Calculated properties

We ran LDA on RbOH in P21/m (+1.5% biaxial strain in the (010) plane, other dimensions held) and found that its electron effective mass m* is 0.40 m0.
When delafossite RhCuO$_{2}$ in R$\bar{3}$m, no. 166 is calculated with optB88-vdW, the calculated smallest valence-to-conduction band gap at the same k-point is 1.036 eV.
We ran PBEsol on TiO2 in P3221 and found that its ΔH$_{f}$ is -3.04 eV atom⁻¹. In experiments on TiO2 (phase not stated), the formation enthalpy is -939.7 kJ/mol, or -3.246 eV/atom (298.15 K).
When tausonite (TiSrO$_{3}$) (Pmmm prior to relaxation) is calculated with PBE, the calculated VBM–CBM gap is 1.91 eV. In experiments on TiSrO3 (Pm-3m), the band gap is 3.2 eV (cubic perovskite).
We ran PET-OMat-S (machine-learned potential) on hexagonal Sn$_{3}$Si$_{3}$P$_{8}$ in P$\bar{6}$, no. 174 (under 0.5 GPa) and found that its volume is 25.3 Å³/atom.
When 2H-MnBaO$_{3}$ in P6$_{3}$/mmc, no. 194 is calculated with PBEsol (remark: not the ground state), the crystal density is 5.904 g/cc, the mean nearest-neighbour (NN) spacing is 2.089 Å, the lattice parameter along the a axis is 5.671 Å, the c-axis lattice parameter is 4.852 Å and the minimum Mn–neighbor distance d$_{min}$ is 1.901 Å. When MnBaO3 (P63/mmc) is measured, a = 5.699, c = 4.814 Å (diffraction). When MnBaO3 (β, hexagonal, P63/mmc) is measured, the density is 6.07 g/cm³ (pycnometry).
When tetragonal In$_{3}$PAs$_{2}$ in I$\bar{4}$m2, no. 119 is calculated with optB88-vdW, the lowest optical phonon frequency at Γ (imaginary shown as negative) is 41.67 cm⁻¹.
When trigonal NbSiC$_{2}$ in P3m1, no. 156 is calculated with r²SCAN, the incompressibility is 205 GPa.
When Ag3Bi2AsSe6 in P-3m1 is calculated with r²SCAN, the crystal density is 7.548 g/cc, the mean nearest-neighbour (NN) spacing is 2.850 Å, the lattice parameter along the a axis is 4.080 Å, the c-axis lattice parameter is 19.68 Å and the ⟨d⟩ from the As site to its 6 NNs is 2.776 Å.
When WMo3S8 in Pmm2 is calculated with GFN1-xTB (tight binding) (remark: doubtful: it relaxed to a cell whose proportions differ from the given one's by over 8%), the volume is 17.6 Å³/atom.
We ran MACE-MPA-0 (machine-learned potential) on rhombohedral RuBiO$_{3}$ in R3m, no. 160 and found that its lowest optical phonon frequency at Γ (imaginary shown as negative) is 80.41 cm⁻¹.
When La3FeAl2O9 in P4/mmm (-2% biaxial strain in the (001) plane) is calculated with MACE-MPA-0 (machine-learned potential), the volume is 11.2 Å³/atom.
We ran PET-MAD-S 1.6 (machine-learned potential) on tetragonal Zr$_{3}$Hf$_{4}$C$_{3}$N$_{4}$ in I4mm, no. 107 (+2% strain applied along the [100] axis) and found that its volume is 12.3 Å³/atom.
When trigonal AlGaP$_{2}$ in P3m1, no. 156 (-1.2% biaxial strain parallel to (11$\bar{2}$0)) is calculated with SevenNet-l3i5 (machine-learned potential), the strain energy is 2.987 meV atom⁻¹ and the average in-plane stress (σ$_{xx}$ + σ$_{yy}$)/2 (tensile > 0) is -1.927 GPa.
We ran PET-OMat-S (machine-learned potential) on NbSnBi in Cc and found that its lowest optical phonon frequency at Γ (imaginary shown as negative) is 51.44 cm⁻¹.
We ran PBE+D3(BJ) on monoclinic SnSSe in C2/m, no. 12 and found that its lattice parameter along the a axis is 13.48 Å, its unit-cell parameter b is 3.758 Å, its c-axis lattice parameter is 6.490 Å, its crystal density is 5.252 g/cc, its mean nearest-neighbour (NN) spacing is 2.636 Å and its conventional unit-cell parameter β is 117.9 degrees.
When tetragonal NbTaK$_{2}$O$_{6}$ in P4mm, no. 99 is calculated with r²SCAN, the ΔH$_{f}$ is -2.89 eV atom⁻¹.
We ran LDA on antifluorite K$_{2}$S and found that its VRH shear modulus G is 11.16 GPa, its E$_{VRH}$ is 29.27 GPa, its elastic stiffness coefficient c$_{11}$ is 43.10 GPa, its elastic stiffness coefficient c$_{12}$ is 17.20 GPa and its elastic stiffness coefficient c$_{44}$ is 10.11 GPa.
When AlGaIn2N4 in P3m1 is calculated with PBEsol, the reciprocal of the direction-averaged inverse hole effective mass is 0.263 m0.
We ran PBEsol on orthorhombic NiCoFe$_{6}$ in Amm2, no. 38 (-0.5% biaxial strain parallel to (001)) and found that its lattice parameter along the a axis is 2.796 Å, its unit-cell parameter b is 7.875 Å, its c-axis lattice parameter is 7.945 Å, its crystal density is 8.596 g/cc, its mean nearest-neighbour (NN) spacing is 2.407 Å and its shortest Ni–neighbor distance in the first coordination shell is 2.416 Å.
When orthorhombic Ni$_{2}$Fe in Cmmm, no. 65 (-0.75% biaxial strain parallel to (100)) is calculated with PET-OMat-S (machine-learned potential), the volume is 11.0 Å³/atom.
When delta′-NbN in P63/mmc (+2% biaxial strain in the (0001) plane) is calculated with r²SCAN, the lowest optical phonon frequency at Γ (imaginary shown as negative) is 155.3 cm⁻¹.
We ran PET-OMAD-S (machine-learned potential) on Hg3S2Se in P3m1 (at 2 GPa) and found that its volume is 25.6 Å³/atom.
When trigonal GaAlN$_{2}$ in P3m1, no. 156 (-3% biaxial strain parallel to (11$\bar{2}$0)) is calculated with GW (G0W0@PBE), the calculated VBM–CBM gap is 4.54 eV.